crystal	space group	case	method	result	lab value
Cs2CaCdP2	P-4m2	-	N12	lowest zone-centre optic mode frequency (negative when imaginary) 52.32 cm^-1	-
rhombohedral Y3GaAlN5	R3m	-	PET-OMat-S (machine-learned potential)	lowest zone-centre optic mode frequency (negative when imaginary) 36.00 cm^-1	-
orthorhombic In3GaAlAs5	Imm2	-	PET-OMAD-S (machine-learned potential)	lowest zone-centre optic mode frequency (negative when imaginary) 43.96 cm^-1; average lattice thermal conductivity at 300 K 11.35 W m⁻¹ K⁻¹; average lattice thermal conductivity of the isotopically pure crystal at 300 K 11.37 W m⁻¹ K⁻¹	-
tetragonal Co2NbSi2	I4/mmm	+2.4% biaxial strain parallel to (100), zero out-of-plane strain	r2SCAN meta-GGA	lowest zone-centre optic mode frequency (negative when imaginary) 128.3 cm^-1	-
TiTaNb	P3m1	-	DFT (PBEsol)	lowest zone-centre optic mode frequency (negative when imaginary) 124.7 cm^-1; phonon-limited basal-plane resistivity at 300 K 62.26 μΩ·cm; phonon-limited resistivity along the c axis at 300 K 35.15 μΩ·cm; electron-phonon coupling constant λ 1.270; electron MFP at 300 K 1.665 nm	TiTaNb (alloy, Im-3m): electron–phonon coupling constant 0.91 (by McMillan's formula, from measured Tc and Debye temperature)
triclinic CuNb2S5O	P1	-	PET-OMAD-S (machine-learned potential)	lowest zone-centre optic mode frequency (negative when imaginary) 79.33 cm^-1	-
monoclinic Au2Ag8InSb	C2/m	under 10 GPa pressure	r2SCAN meta-GGA	lowest zone-centre optic mode frequency (negative when imaginary) 61.02 cm^-1	-
HfSn2GeO8	Pmmm	-	r2SCAN meta-GGA	lowest zone-centre optic mode frequency (negative when imaginary) 75.39 cm^-1; average lattice thermal conductivity at 300 K 18.96 W m⁻¹ K⁻¹; average lattice thermal conductivity of the isotopically pure crystal at 300 K 19.29 W m⁻¹ K⁻¹	-
monoclinic BaSrAu4Ag2Zn4	C2/m	under 3 GPa pressure	r2SCAN meta-GGA	lowest zone-centre optic mode frequency (negative when imaginary) 40.31 cm^-1	-
tetragonal CuHg2GaS4	I-4	-	DFT (PBEsol)	lowest zone-centre optic mode frequency (negative when imaginary) 36.98 cm^-1; average lattice thermal conductivity at 300 K 1.718 W m⁻¹ K⁻¹; phonon thermal conductivity κ_ph in the plane normal to c at 300 K 1.801 W m⁻¹ K⁻¹; c-axis component of the lattice thermal conductivity tensor at 300 K 1.552 W m⁻¹ K⁻¹; average lattice thermal conductivity of the isotopically pure crystal at 300 K 1.726 W m⁻¹ K⁻¹	-
chalcopyrite AgInS2	I-42d	+4.5% shear strain between [100] and [001]	r2SCAN meta-GGA	lowest zone-centre optic mode frequency (negative when imaginary) 32.29 cm^-1	-
Sr2Cu	Pnnm	-	vdW-DF-C09	lowest zone-centre optic mode frequency (negative when imaginary) 35.82 cm^-1	-
Sc3Se2Te2	C2/m	-	HSE06 hybrid DFT	lowest zone-centre optic mode frequency (negative when imaginary) 74.79 cm^-1	-
V2Al3	P4/m	-	DFT (PBEsol)	lowest zone-centre optic mode frequency (negative when imaginary) 160.6 cm^-1; phonon-limited basal-plane resistivity at 300 K 43.82 μΩ·cm; phonon-limited resistivity along the c axis at 300 K 32.56 μΩ·cm; electron-phonon coupling constant λ 0.393; electron MFP at 300 K 3.740 nm	-
cubic CsRbS	F-43m	-	PET-MAD-S 1.6 (machine-learned potential)	lowest zone-centre optic mode frequency (negative when imaginary) 69.05 cm^-1; average lattice thermal conductivity at 300 K 1.407 W m⁻¹ K⁻¹; average lattice thermal conductivity of the isotopically pure crystal at 300 K 1.408 W m⁻¹ K⁻¹	-
rhombohedral In4Al3As2Sb5	R3m	[0001] axis strained uniaxially by +2%	DFT (PBEsol)	lowest zone-centre optic mode frequency (negative when imaginary) 22.77 cm^-1	-